In experiments on NiMg2 (P6222), the volume is 17.25 Å³/atom (diffraction). Within MACE-MPA-0 (machine-learned potential), hexagonal NiMg2 is found to have a mean atomic volume of 17.3 Å3/atom.

orthorhombic ordered ScGa0.5Al0.5 [Cmmm, No. 65] was studied in GGA-PBE, where its mean atomic volume equals 19.2 Å3/atom.